Calculated properties

Q: What does r²SCAN give for HfTaAu [P4/nmm]?
A: The volume is 18.8 Å³ per atom.

Q: What does r²SCAN give for Y3Ir2Si2 [Cmcm]?
A: The volume is 20.0 Å³ per atom.

Task: estimate the r²SCAN result for MgZrZn3 [Cmcm].
Answer: volume 17.3 Å³ per atom

Q: What does r²SCAN give for Rb2KInH6 [Fm-3m]?
A: The volume is 18.1 Å³ per atom.

Q: What does r²SCAN+U+rVV10 give for MnH2I4 [P-1]?
A: The volume is 29.9 Å³ per atom.

Q: What does r²SCAN give for Sr3InGa [Cmcm]?
A: The volume is 36.4 Å³ per atom.

Task: estimate the r²SCAN result for YCoAg [Cmcm].
Answer: volume 19.6 Å³ per atom

Task: estimate the r²SCAN+rVV10 result for Rb2AgInCl6 double perovskite [Fm-3m].
Answer: volume 27.6 Å³ per atom

Task: estimate the r²SCAN result for Ti4MnPt5 [Pmmm].
Answer: volume 15.2 Å³ per atom

Q: What does r²SCAN give for CoNi14Ga [Amm2]?
A: The volume is 10.7 Å³ per atom.

Q: What does r²SCAN give for Mg8Ir2Bi3 [Cmmm]?
A: The volume is 22.9 Å³ per atom.

Q: What does r²SCAN+rVV10 give for C6H18Cl4N2Pd [P-1]?
A: The volume is 9.9 Å³ per atom.
As measured, it has a volume of 10.49 Å³/atom (298 K, diffraction).

Task: estimate the r²SCAN result for Nb6FeSn [Pm-3].
Answer: volume 17.7 Å³ per atom

Task: estimate the r²SCAN result for ε-Cu3Sn [Cmcm].
Answer: volume 14.0 Å³ per atom
In experiments on it, the volume is 14.29 Å³/atom (293 K, diffraction).

Q: What does r²SCAN give for Mg6RhPd2 [P-3m1]?
A: The volume is 17.1 Å³ per atom.

Task: estimate the r²SCAN+U+rVV10 result for TlAgCo2Cl6 [C2/c].
Answer: volume 25.2 Å³ per atom